Calculated properties

Compound, Space group, System, Method, Remark, Formation energy [eV per atom], experiment
HfRh3, Pm-3m, -, r2SCAN, doubtful: it includes the strain energy of another functional's geometry, -0.78, -
ordered In0.5Ga0.5Sb, F-43m, -, PBE, doubtful: it includes the strain energy of another functional's geometry, -0.12, -
SnWS3Se, Ima2, -, r2SCAN, -, -0.46, -
ordered Ga0.25Al0.75Sb0.5As0.5, R3m, -, PBEsol, -, -0.22, -
CrFeBP, Pmn21, -, PBE, -, -0.22, -
PdAuIn8, C222, -, PET-OMat-S (machine-learned potential), -, -0.18, -
diopside (calcium magnesium metasilicate), -, -, r2SCAN+rVV10, -, -3.25, "formation enthalpy -3206.2 kJ/mol (diopside, 298 K)"
NbWS4, P-6m2, -, optB86b-vdW, -, -1.07, -
Sc2InN3, P-3m1, -, PET-MAD-S 1.6 (machine-learned potential), -, -1.46, -
CoRuSn4, P4/mmm, -, RPBE, -, 0.08, -
HfCoSi, F-43m, -, LDA, -, -0.65, -
Fe2PtNi, P3m1, -, PBE, -, 0.02, -
InTaN2O, C2/m, -, MACE-MPA-0 (machine-learned potential), -, -0.95, -
BaPbZrNbO6, P42/mmc, -, MACE-MPA-0 (machine-learned potential), -, -2.72, -
CrSBr (chromium sulfide bromide), Pmmn, -, r2SCAN, doubtful: it includes the strain energy of another functional's geometry, -1.14, -
NbW3Se8, Pm, -, LDA, doubtful: it includes the strain energy of another functional's geometry, -0.57, -
Hf2ZrN2, R-3m, -, PBE, -, -1.47, -
ZrSiN2O, Cc, -, SevenNet-0+D3(BJ) (machine-learned potential), -, -1.81, -
ordered Hf0.5Zr0.5, P-6m2, -, LDA, doubtful: it includes the strain energy of another functional's geometry, 0.00, -
Mg2CrB6, P6/mmm, -, PBE, -, -0.20, -
ordered Hf0.5Ti0.5O2, P-4m2, -, LDA, -, -3.52, "HfTiO4 (orthorhombic alpha-PbO2 type, disordered, Pbcn): formation enthalpy -2034 kJ/mol (powder, 298 K, oxide-melt solution calorimetry with tabulated oxide enthalpies)"
BiF3, Fm-3m, started as Fm-3m, PBE+D3(BJ), -, -2.26, formation enthalpy -904 kJ/mol (cubic)
AsTaS4, Cmmm, -, PW91, doubtful: it includes the strain energy of another functional's geometry, -0.40, -
rock-salt silicon carbide, -, -, PET-OMAD-S (machine-learned potential), -, 0.39, SiC (phase not stated): formation enthalpy -67 kJ/mol (298 K)
ordered CGe0.5Si0.5, R3m, -, PBE, -, 0.12, -
MgGeO2, P4/nmm, -, LDA, -, -1.71, -
SrZn2Ga2, P4/nmm, -, rSCAN, doubtful: it includes the strain energy of another functional's geometry, -0.38, -
ordered GeS0.25Se0.25Te0.5, Pm, -, LDA, doubtful: it includes the strain energy of another functional's geometry, -0.10, -
MnCoPtNi, Pmmm, -, PET-OMat-S (machine-learned potential), -, -0.17, -
Zr2Si4CGe5, P3m1, -, revPBE, doubtful: it includes the strain energy of another functional's geometry, 0.30, -
GaAl2BN4, Cm, -, SevenNet-l3i5 (machine-learned potential), -, -0.91, -
PtSTe, F-43m, -, PBE, -, -0.36, -